First-principles data

- Al₆WNb (space group Cmmm): PBEsol (remark: without LO-TO splitting) highest zone-center phonon frequency 401 cm⁻¹
- ZnSe (space group P4/nmm): PBEsol+D3(BJ)-ATM calculated smallest direct gap 1.403 eV [experiment: ZnSe (cubic, F-43m): band gap = 2.8 eV]
- rhombohedral TiBaO₃, uniaxially strained by +2% along [0001]: MACE-MPA-0 (machine-learned potential) energy relative to the unstrained cell 3.197 meV/atom, uniaxial stress, positive in tension 3.657 GPa
- KCsClI (space group R3m), applied [11̄00]–[0001] shear of +3.38%: PBE calculated band gap 3.78 eV
- Nb2WMo (space group P2/m), -2.4% biaxial strain in the (100) plane: r2SCAN density of states within about 0.2 eV of the Fermi level 0.612 states/eV per atom, mean Fermi velocity 6.551 10⁵ m/s, energy relative to the unstrained cell 14.89 meV/atom, mean in-plane stress, positive in tension -6.104 GPa
- Si₂C₃ (space group I4̄m2), [001] axis strained by +2.4%, remaining dimensions unchanged: HSE06 calculated smallest direct gap 2.656 eV
- wurtzite MgTe, (112̄0) plane strained biaxially by -1%: SCAN volume 33.3 Å³ per atom [experiment: unstrained MgTe (P63mc): volume = 33.00 Å³/atom (diffraction)]
- Al₃GaIn₂N₆ (space group Cm), (001) plane strained biaxially by -1.5%: HSE06@PBE calculated smallest direct gap 2.927 eV